| compound | symmetry | case | observed | functional | result |
|---|---|---|---|---|---|
| InAu4Gd | #216 | - | - | DFT-r2SCAN | E_form -0.46 eV per atom |
| NiBe3Al2 | Cmcm | - | - | DFT-r2SCAN | modulus of rigidity 110 GPa; modulus of elasticity 264 GPa |
| PbMn4Sb3 | #187 | - | - | r2SCAN with spin-orbit coupling in second variation | orbital magnetic moment of the most magnetic atom (r2SCAN) 0.018 μ_B |
| Cs4MoO6 | #5 | - | - | DFT-r2SCAN | mass per unit volume 4.27 g/cm³; ΔE vs. competing phases 46 meV per atom; E_coh per atom 4.14 eV per atom |
| Bi3Tl5Li10Sb2 | #166 | - | - | DFT-PBE | mass per unit volume 7.19 g/cm³; ΔE vs. competing phases 18 meV per atom; E_coh per atom 2.35 eV per atom; N(E_F) 0.003 per eV per atom |
| AgCs2I3 | #62 | - | - | HSEsol | E_form -1.27 eV per atom |
| PdScLiSi2 | #119 | NSP calculation | - | DFT-r2SCAN | calculated band gap E_g 0.00 eV |
| B3O4F | #43 | - | - | DFT-r2SCAN | magnetization M 0.00 μB/atom |
| Hg3WO6 | R-3 | - | - | DFT-r2SCAN | mass per unit volume 4.80 g/cm³; ΔE vs. competing phases 179 meV per atom; E_coh per atom 3.65 eV per atom |
| Na2N3F | #12 | - | - | an optimally tuned hybrid | calculated band gap E_g 8.12 eV |
| Mn3KO4 | #82 | - | - | r2SCAN+U | volume 13.6 A^3/atom |
| cinnabar (mercury sulfide) | #152 | - | volume = 23.55 Å³/atom (diffraction) | r2SCAN+rVV10 | volume 23.8 A^3/atom |